Calculated properties

ordered In0.5Al0.5S (#12) by HSE06 (remark: without LO-TO splitting) => maximum zone-center phonon frequency (no LO-TO splitting) 537 cm⁻¹
PdSiS3 (#12), -2.25% [010] uniaxial strain by r²SCAN+rVV10 (remark: without LO-TO splitting) => maximum zone-center phonon frequency (no LO-TO splitting) 583 cm⁻¹
Mg2ZnN2 (#139), -1% [100] uniaxial strain by GGA-PBEsol (remark: without LO-TO splitting) => maximum zone-center phonon frequency (no LO-TO splitting) 719 cm⁻¹
silver indium selenide (#166), -0.75% [1-100] uniaxial strain by GGA-PBEsol (remark: without LO-TO splitting) => maximum zone-center phonon frequency (no LO-TO splitting) 165 cm⁻¹; vs lab value: unstrained AgInSe2 (I-42d): highest zone-centre phonon = 219 cm⁻¹ (single crystal, polarised far-infrared reflectivity at room temperature)
ZrGe3Si2N8 (R-3m) by GGA-PBEsol (remark: without LO-TO splitting) => maximum zone-center phonon frequency (no LO-TO splitting) 874 cm⁻¹
MnRuNiAl (#216) by r²SCAN (remark: without LO-TO splitting) => maximum zone-center phonon frequency (no LO-TO splitting) 325 cm⁻¹
Nb2Ag (I4/mcm) by PET-OMat-S (machine-learned potential) (remark: without LO-TO splitting) => maximum zone-center phonon frequency (no LO-TO splitting) 261 cm⁻¹
SnCl3Br (#31), pressure: 4.5 GPa by rVV10 (remark: without LO-TO splitting) => maximum zone-center phonon frequency (no LO-TO splitting) 375 cm⁻¹
Nb3B4 (#71), +4.5% [010]/[001] shear strain by r²SCAN (remark: without LO-TO splitting) => maximum zone-center phonon frequency (no LO-TO splitting) 751 cm⁻¹
NaSnAs (#160) by MACE-MPA-0 (machine-learned potential) (remark: without LO-TO splitting) => maximum zone-center phonon frequency (no LO-TO splitting) 187 cm⁻¹
Pt3Ag (#65) by HSE06 (remark: without LO-TO splitting) => maximum zone-center phonon frequency (no LO-TO splitting) 211 cm⁻¹
InScY4Sb6 (#8) by r²SCAN (remark: without LO-TO splitting) => maximum zone-center phonon frequency (no LO-TO splitting) 214 cm⁻¹
lithium niobate-type zinc metagermanate, -1% [11-20] uniaxial strain by GGA-PBEsol (remark: without LO-TO splitting) => maximum zone-center phonon frequency (no LO-TO splitting) 719 cm⁻¹
CdSe (R3m), -3% uniaxial strain along [1-100] by r²SCAN (remark: without LO-TO splitting) => maximum zone-center phonon frequency (no LO-TO splitting) 200 cm⁻¹
δ-WN (P-6m2), +2% biaxial strain in the (10-10) plane by r²SCAN (remark: without LO-TO splitting) => maximum zone-center phonon frequency (no LO-TO splitting) 448 cm⁻¹
Ta2NbV3Mn6 (#65), (010) plane strained biaxially by +2% by PET-OMat-S (machine-learned potential) (remark: without LO-TO splitting) => maximum zone-center phonon frequency (no LO-TO splitting) 317 cm⁻¹
half-Heusler ZrRhBi, (001) plane strained biaxially by +2% by GGA-PBEsol (remark: without LO-TO splitting) => maximum zone-center phonon frequency (no LO-TO splitting) 192 cm⁻¹
PNO (#24), +1.6% [100] uniaxial strain by GGA-PBEsol (remark: without LO-TO splitting) => maximum zone-center phonon frequency (no LO-TO splitting) 1258 cm⁻¹
InNbO4 (I41md) by GGA-PBEsol (remark: without LO-TO splitting) => maximum zone-center phonon frequency (no LO-TO splitting) 794 cm⁻¹; vs lab value: InNbO4 (P2/c): highest zone-centre phonon = 817 cm⁻¹ (powder, Raman spectroscopy)
hcp nickel by GGA-PBEsol (remark: without LO-TO splitting) => maximum zone-center phonon frequency (no LO-TO splitting) 307 cm⁻¹
SrPdO3 (#12), (010) plane strained biaxially by +2% by r²SCAN (remark: without LO-TO splitting) => maximum zone-center phonon frequency (no LO-TO splitting) 610 cm⁻¹
ordered K0.5Na0.5CuSe (#164) by r²SCAN (remark: without LO-TO splitting) => maximum zone-center phonon frequency (no LO-TO splitting) 198 cm⁻¹
Ti4RuPd (#123), (001) plane strained biaxially by -1% by r²SCAN (remark: without LO-TO splitting) => maximum zone-center phonon frequency (no LO-TO splitting) 334 cm⁻¹
ZrSe2 (Pbca) by MACE-MPA-0 (machine-learned potential) (remark: without LO-TO splitting) => maximum zone-center phonon frequency (no LO-TO splitting) 193 cm⁻¹